When intermetallic MoPt (P-3m1) is calculated with WC (remark: doubtful: it includes the strain energy of another functional's geometry), the enthalpy of formation is 0.07 eV per atom.
We ran PBE on Mn3FeSi4 (R3) and found that its enthalpy of formation is -0.48 eV per atom.
When CrBN2 (P-6m2) is calculated with PET-OMat-S (machine-learned potential) (remark: doubtful: it includes the strain energy of another functional's geometry), the enthalpy of formation is 0.06 eV per atom.
We ran PET-OMAD-S (machine-learned potential) on YIn2AlN4 (yttrium indium aluminum nitride) (Pm) and found that its enthalpy of formation is -0.72 eV per atom.
We ran PET-MAD-S 1.6 (machine-learned potential) on NaAg4I5 (sodium silver iodide) (C2/m) and found that its enthalpy of formation is -0.62 eV per atom.
When Al6N5As (P3m1) is calculated with PBEsol, the enthalpy of formation is -1.16 eV per atom.
We ran PET-MAD-S 1.6 (machine-learned potential) on Zn4SSeTe2 (Cm) and found that its enthalpy of formation is -0.72 eV per atom.
When HfV4C3 (hafnium vanadium carbide) (P63/mmc) is calculated with r2SCAN, the enthalpy of formation is -0.50 eV per atom.
We ran PBE on La7Co4C9 (lanthanum cobalt carbide) (C2/m) and found that its enthalpy of formation is -0.18 eV per atom.
When BeZnTe2 (beryllium zinc telluride) (P3m1) is calculated with PBEsol, the enthalpy of formation is -0.34 eV per atom.
When MoSnSe4 (molybdenum tin selenide) (P-6m2) is calculated with optB88-vdW (remark: doubtful: it includes the strain energy of another functional's geometry), the enthalpy of formation is -0.27 eV per atom.
We ran PBE+U on Na2AgCrO3 (sodium silver chromium oxide) (P-1) and found that its enthalpy of formation is -1.52 eV per atom.
When BiNbTe4 (bismuth niobium telluride) (Imma) is calculated with optB88-vdW, the enthalpy of formation is -0.21 eV per atom.
When intermetallic ScAu2 (I4/mmm) is calculated with SevenNet-l3i5 (machine-learned potential), the enthalpy of formation is -0.82 eV per atom. In the lab, ScAu2 (I4/mmm) shows a formation enthalpy of -250.2 kJ/mol (high-temperature direct synthesis calorimetry).
We ran PET-MAD-S 1.6 (machine-learned potential) on Ti4S5Se3 (P3m1) (P3m1 order with 25% unlike pairs) (remark: doubtful: it includes the strain energy of another functional's geometry) and found that its enthalpy of formation is -1.27 eV per atom.
When Sr2HfNbO6 (strontium hafnium niobium oxide) (I4/m) is calculated with LDA, the enthalpy of formation is -3.52 eV per atom.
We ran SevenNet-l3i5+D3(BJ) (machine-learned potential) on cubic SrTiO3 and found that its enthalpy of formation is -3.24 eV per atom. As measured, it has a formation enthalpy of -1672.4 kJ/mol (298 K).
When Ga4TeSe2S (P3m1) is calculated with PBE+D3(BJ), the enthalpy of formation is -0.50 eV per atom.
When InBNAs (R3m) is calculated with PET-OMat-S (machine-learned potential), the enthalpy of formation is -0.10 eV per atom.
When Ba2TiPbO6 (P4/mmm) is calculated with LAK (remark: doubtful: it includes the strain energy of another functional's geometry), the enthalpy of formation is -2.67 eV per atom.
We ran MACE-MPA-0+D3(BJ) (machine-learned potential) on HfSnGe2O8 (I-4) and found that its enthalpy of formation is -2.33 eV per atom.
When ScBN2 (Cm) is calculated with r2SCAN (remark: doubtful: it includes the strain energy of another functional's geometry), the enthalpy of formation is -0.84 eV per atom.
When CSiO4 (F-43m) is calculated with r2SCAN, the enthalpy of formation is -1.81 eV per atom.
When In8Te2Se3S3 (P3m1) is calculated with PET-OMat-S+D3(BJ) (machine-learned potential), the enthalpy of formation is -0.45 eV per atom.